Pb3SnS4 (R-3m), at 2 GPa / DFT (LDA) / atomic volume: 23 Å^3/atom
Cs2ZnMgI2Br4 (I4/mmm) / DFT-PBEsol / atomic volume: 33 Å^3/atom
BiTeF (P3m1, #156) / r²SCAN+rVV10 / atomic volume: 25 Å^3/atom
Rb2GeClBr3 (Immm, #71) / hybrid DFT (HSE06) / atomic volume: 36 Å^3/atom
Ni4In5Sn3 (P-43m, #215) / hybrid DFT (HSE06) / atomic volume: 19 Å^3/atom
half-Heusler TiIrAs (F-43m), +0.5% biaxial strain in the (001) plane / DFT (r2SCAN) / atomic volume: 17 Å^3/atom
Cd4SSe2Te (R3m) / hybrid DFT (HSE06) / atomic volume: 24 Å^3/atom
In2GaBSb2P2 (Pmm2, #25) / DFT-PBEsol / atomic volume: 24 Å^3/atom
HfTi2V6Mn3 (Immm, #71), biaxially strained by -3.6% in the (001) plane / DFT-PBEsol / atomic volume: 13 Å^3/atom
W2S3Te (P3m1), -1% uniaxial strain along [11-20] / vdW-DF2 / atomic volume: 22 Å^3/atom
Na2PbSb2 (Ibam, #72) / hybrid DFT (HSE06) / atomic volume: 35 Å^3/atom
CaCdCu4 (F-43m) / DFT (r2SCAN) / atomic volume: 15 Å^3/atom
arsenopyrite FeAsS, P = 1.5 GPa / DFT-PBEsol / atomic volume: 14 Å^3/atom [experimental value: FeAsS (P21/c) at ambient pressure: volume = 14.62 Å³/atom (diffraction)]
La2ZnCd (Pmm2, #25) / DFT (r2SCAN) / atomic volume: 28 Å^3/atom
BaMgGa2Al (I-4m2) / DFT (LDA) / atomic volume: 23 Å^3/atom
La3AsO6 (R-3) / SevenNet-l3i5 (machine-learned potential) / atomic volume: 17 Å^3/atom
K2CaCdSb2 (P-4m2, #115), uniaxially strained by +1.2% along [100] / DFT (r2SCAN) / atomic volume: 35 Å^3/atom
xenotime-type LuPO4, P = 4 GPa / optB88-vdW / atomic volume: 11 Å^3/atom [experimental value: LuPO4 (I41/amd) at ambient pressure: volume = 11.44 Å³/atom (298 K, diffraction)]
Mg2CdZnS4 (Cm, #8) / DFT (LDA) / atomic volume: 22 Å^3/atom
B19 WIr, biaxially strained by -1.5% in the (010) plane / DFT-PBEsol / atomic volume: 14 Å^3/atom [experimental value: unstrained WIr (Pmma): volume = 14.78 Å³/atom (diffraction)]
Sc3ZnO (Pm-3m, #221) / SevenNet-l3i5 (machine-learned potential) / atomic volume: 17 Å^3/atom
Rb2AuAgSe2 (C2/m, #12) / DFT-PBEsol / atomic volume: 35 Å^3/atom
Ta3NbCo4Ge4 (P-43m) / r²SCAN+rVV10 / atomic volume: 15 Å^3/atom
Mo3Co (Cmmm, #65) / EAM (force field) (remark: doubtful: it relaxed to a cell whose proportions differ from the given one's by over 8%) / atomic volume: 15 Å^3/atom